Calculated properties

Crystal & Space group & Method & Remark & Magnetization M [μB/atom] & experiment \\
\hline
cubic cerium(III) nitride & Fm$\bar{3}$m & revPBE & - & 0.21 & - \\
monoclinic tantalum(III) chloride & C2/m & B3LYP & it relaxed far from the starting structure & 0.00 & - \\
monoclinic NaV$_{2}$O$_{4}$ & C2/c & r2SCAN+rVV10 & - & 0.43 & - \\
hexagonal YbAgGe & P$\bar{6}$2m & rev-vdW-DF2 & - & 0.00 & - \\
hcp Co & P63/mmc & HSE06+D3 & - & 2.08 & saturation moment per atom 1.74 μB \\
A15 triniobium germanide & - & PBE+D3 & - & 0.00 & - \\
rutile ruthenia & - & r2SCAN+rVV10 & in its own antiferromagnetic order & 0.00 & - \\
calcite-type vanadium(III) borate & - & vdW-DF3-opt2 & - & 0.40 & net moment 0.362 μB/atom (from static magnetisation) \\
anti-CdCl2-type yttrium hypocarbide & - & RPBE & - & 0.14 & - \\
monoclinic FeTe$_{2}$O$_{5}$Br & P2$_{1}$/c & DFT-r2SCAN & in its own antiferromagnetic order & 0.00 & - \\
manganese(II) metasilicate clinopyroxene & - & DFT-PBEsol & in its own antiferromagnetic order & 0.00 & - \\
pyrite FeS2 & Pa-3 & revPBE & - & 0.00 & - \\
ferrous aluminate spinel & - & HSE06+D3 & D3 may have made this false; in its own antiferromagnetic order & 0.00 & - \\
hexagonal CeNi$_{2}$Al$_{3}$ & P6/mmm & vdW-DF-cx & - & 0.00 & - \\
CuCd(SeO3)2 & P21/c & revPBE & it relaxed far from the starting structure; in its own antiferromagnetic order & 0.00 & - \\
half-Heusler MnPtSn & - & HSEsol & - & 1.46 & saturation moment per atom 1.17 μB (C1b) \\
trigonal titanium(II) bromide & P$\bar{3}$m1 & r2SCAN+D3 & in its own antiferromagnetic order & 0.00 & - \\
AuBe5-type ZrNi$_{5}$ & - & LAK & - & 0.32 & - \\
cubic lanthanum dihydride & - & DFT-HSE06 & - & 0.00 & - \\
inverse Heusler Fe2CoSi & F-43m & optB88-vdW & - & 1.24 & saturation moment per atom 1.22 μB (polycrystal, 5 K, SQUID magnetometry at 5 T) \\
pyrite-type nickel disulphide & Pa$\bar{3}$ & PBE+U & in its own antiferromagnetic order & 0.00 & - \\
cubic Laves phase ZrCo$_{2}$ & - & vdW-DF2 & - & 0.16 & - \\
FeSO4 & Pnma & vdW-DF2 & in its own antiferromagnetic order & 0.00 & - \\
rhombohedral nickel sulphide & - & r2SCAN0 & in its own antiferromagnetic order & 0.00 & - \\
MoPt2-type VPt$_{2}$ & - & DFT-PBE & - & 0.00 & - \\
Heusler Co$_{2}$MnGe & - & revPBE+D3 & - & 1.25 & saturation moment per atom 1.27 μB (low temperature compared to Tc, SQUID magnetometry) \\
C40 tantalum disilicide & P6$_{4}$22 & optB88-vdW & - & 0.00 & - \\
thortveitite-type dimanganese diphosphate & - & BLYP & in its own antiferromagnetic order & 0.00 & - \\
triclinic tetratitanium heptaoxide & P$\bar{1}$ & r2SCAN+rVV10 & in its own antiferromagnetic order & 0.00 & - \\
columbite cobalt(II) niobate & - & DFT-PBEsol & - & 0.33 & - \\
hexagonal Fe$_{2}$Mo$_{3}$O$_{8}$ & P6$_{3}$mc & DFT-HSE06 & in its own antiferromagnetic order & 0.00 & - \\
orthorhombic GdPd & Cmcm & r2SCAN+rVV10 & - & 3.71 & - \\